How well do first-principles methods describe C31H27NO (P1)?

Volume. Experiment gives 9.54 Å³/atom (293 K, diffraction). Calculations give 8.711 Å³/atom with CHGNet 0.3.0+D3(BJ) (machine-learned potential) and 9.134 Å³/atom with rVV10.